| crystal | space group | system | functional | volume [Å³/atom] | measured |
|---|---|---|---|---|---|
| Hf4SnGeSi2O16 | P-4m2 | -0.8% uniaxial strain along [001] | MACE-MPA-0 (machine-learned potential) | 11.8 | - |
| MgSe (magnesium selenide) | P6_3mc | - | PET-OMat-S (machine-learned potential) | 27.0 | - |
| rock-salt LaP | Fm-3m | - | PBE | 27.7 | volume = 27.34 Å³/atom (diffraction) |
| CaFe2O4 | Cmcm | - | PBEsol | 10.2 | - |
| B3 N4 Sb1 | Imm2 | - | r²SCAN+D3(BJ) | 13.1 | - |
| Co2 O6 Sr1 Zr1 | P4/mmm | - | PBEsol | 10.0 | - |
| CuAu-ordered InGaSb2 | - | - | SevenNet-l3i5+D3(BJ) (machine-learned potential) | 31.5 | - |
| CuO2 (copper peroxide) | Cmcm | - | PBE+D3(BJ) | 9.4 | CuO2 (Fmmm): volume = 18.93 Å³/atom (diffraction) |